{"formula": "rock-salt scandium monophosphide", "sg": "Fm-3m, #225", "xc": "optB88-vdW", "density of states N(E) averaged over approximately E_F ± 0.2 eV [states/eV per atom]": 0.124}
{"formula": "L21 TaNi2Al", "case": "-0.5% biaxial strain in the (001) plane", "xc": "EAM (force field)", "remark": "without LO-TO splitting", "highest optical phonon frequency at Γ [cm^-1]": 276}
{"formula": "Gd3GaC", "sg": "Pm-3m", "xc": "PBEsol", "volume per atom [Å^3/atom]": 22.7}
{"formula": "SrGa4O7", "sg": "C2/c", "xc": "MACE-MPA-0+D3(BJ) (machine-learned potential)", "volume per atom [Å^3/atom]": 14.5, "experiment": "volume = 14.11 Å³/atom (diffraction)"}
{"formula": "PtMn3B2", "sg": "Fmm2, #42", "xc": "r²SCAN+rVV10", "formation enthalpy [eV per atom]": -0.28}
{"formula": "CdSnAsSb", "sg": "R3m", "xc": "HSE12", "remark": "without LO-TO splitting", "highest optical phonon frequency at Γ [cm^-1]": 237}
{"formula": "BaMgCu", "sg": "P4/nmm, #129", "xc": "PBEsol", "ρ(300 K) [uOhm cm]": 26.9}
{"formula": "SrAgIn2Ge", "sg": "I4mm, #107", "xc": "HSE06", "remark": "without LO-TO splitting", "highest optical phonon frequency at Γ [cm^-1]": 201}
{"formula": "PtN2O2", "sg": "R-3m, #166", "xc": "r²SCAN+D3(BJ)", "effective mass of electrons [m_0]": 2.97}
{"formula": "ZnRh2Pt", "sg": "I4/mmm, #139", "xc": "OFR2", "remark": "doubtful: it includes the strain energy of another functional's geometry", "formation enthalpy [eV per atom]": -0.20}
{"formula": "Hf2SnS2Se4", "sg": "P3m1, #156", "case": "+3% biaxial strain in the (0001) plane", "xc": "rVV10", "lowest zone-center optical phonon frequency (negative if imaginary) [cm^-1]": 17.47}
{"formula": "Ni3Co4Ge2", "sg": "P-3m1, #164", "xc": "r²SCAN", "remark": "doubtful", "lowest zone-center optical phonon frequency (negative if imaginary) [cm^-1]": 104.5}
{"formula": "Y2CoNiIn4", "sg": "Amm2", "xc": "HSE06", "theoretical band-gap energy [eV]": 0.00}
{"formula": "delafossite CuInO2", "sg": "R-3m", "case": "+2.4% shear strain between [11-20] and [1-100]", "xc": "HISS", "lowest zone-center optical phonon frequency (negative if imaginary) [cm^-1]": 128.2}
{"formula": "ZrNi2As2", "sg": "I4/mmm, #139", "xc": "r²SCAN", "volume per atom [Å^3/atom]": 15.0}
{"formula": "La3CuO6", "sg": "P2/m", "xc": "MS-PBEl", "hole effective mass (harmonic mean over directions) [m_0]": 2.786}
{"formula": "Hf5Al2", "sg": "C2/m, #12", "case": "at 6 GPa", "xc": "r²SCAN", "volume per atom [Å^3/atom]": 19.2}
{"formula": "α-cristobalite GeO2", "sg": "P41212", "case": "-1% biaxial strain in the (100) plane", "xc": "r²SCAN", "lattice parameter c [angstrom]": 7.042, "density [g/cm3]": 4.004, "avg. NN distance r_NN [angstrom]": 1.744, "d_min(Ge–first shell) [angstrom]": 1.744, "longest Ge–neighbour distance in the first coordination sphere [angstrom]": 1.746, "out-of-plane strain ε_⊥ for the (100) orientation [%]": 0.281, "experiment": "unstrained GeO2 (phase not stated): density = 4.228 g/cm³ (298 K); unstrained GeO2 (α-cristobalite type, P41212): a = 4.99, c = 7.06 Å"}
{"formula": "Cu3Au-type Mn3Ge", "case": "-1.2% uniaxial strain along [001]", "xc": "r²SCAN+SOC", "density of states N(E) averaged over approximately E_F ± 0.2 eV [states/eV per atom]": 0.608, "largest local magnetic moment (spin contribution) [μ_B]": 3.184, "max. abs. orbital moment on a single atom [μ_B]": 0.003, "experiment": "unstrained Mn3Ge (Pm-3m): ordered moment = 0.87 μB (powder, for Mn, saturation magnetisation per Mn)"}
{"formula": "Hf2GeTiO8", "sg": "Cmmm, #65", "xc": "N12", "volume per atom [Å^3/atom]": 10.9}
{"formula": "GaAl3P2As2", "sg": "R3m, #160", "case": "on the lattice of GaAl3P2Sb2", "xc": "PBEsol+D3", "theoretical min. direct gap [eV]": 0.847}
{"formula": "Janus SnSSe", "sg": "P3m1, #156", "case": "+3% uniaxial strain along [11-20]", "xc": "r²SCAN+D3(BJ)", "remark": "doubtful: two programs disagree under rev-vdW-DF2", "lattice parameter c [angstrom]": 6.026}
{"formula": "Cu3Au-type Pt3In", "case": "+2.25% uniaxial strain along [111]", "xc": "r²SCAN", "lowest zone-center optical phonon frequency (negative if imaginary) [cm^-1]": 91.55}
{"formula": "Sr2Mg2PdPtSi4", "sg": "C222, #21", "case": "+2.25% biaxial strain in the (100) plane, other dimensions held", "xc": "PBEsol", "lowest zone-center optical phonon frequency (negative if imaginary) [cm^-1]": 74.55}
{"formula": "MgCd4Te5", "sg": "I-4m2, #119", "xc": "PBEsol", "formation enthalpy [eV per atom]": -0.47}
{"formula": "Mg6GaSn", "sg": "P4/mmm, #123", "xc": "optB88-vdW", "formation enthalpy [eV per atom]": -0.11}
{"formula": "LuCuSn", "sg": "P63mc, #186", "xc": "HISS+SOC", "density of states N(E) averaged over approximately E_F ± 0.2 eV [states/eV per atom]": 0.102}
{"formula": "Ti3Mn3Ir2RhSn3", "sg": "Imm2, #44", "xc": "PBEsol", "maximum zone-centre phonon frequency ω_max of the modelled cell [cm^-1]": 273.5, "excess enthalpy over a mechanical mixture of F-43m TiMnRhSn and F-43m TiMnIrSn [meV/atom]": -0.753}
{"formula": "MgScGe2", "sg": "P4/mmm, #123", "xc": "r²SCAN", "lattice parameter a [angstrom]": 4.362, "lattice parameter c [angstrom]": 3.876, "density [g/cm3]": 4.831, "avg. NN distance r_NN [angstrom]": 2.917}
{"formula": "LaMg2Si2", "sg": "I4/mmm, #139", "xc": "SCAN+rVV10", "formation enthalpy [eV per atom]": -0.51}
{"formula": "CdHg6Te7", "sg": "R3m, #160", "xc": "r²SCAN+D4", "remark": "doubtful: it includes the strain energy of another functional's geometry", "formation enthalpy [eV per atom]": -0.23}
{"formula": "SrYSn4", "sg": "I-4m2", "xc": "HSE06", "formation enthalpy [eV per atom]": -0.39}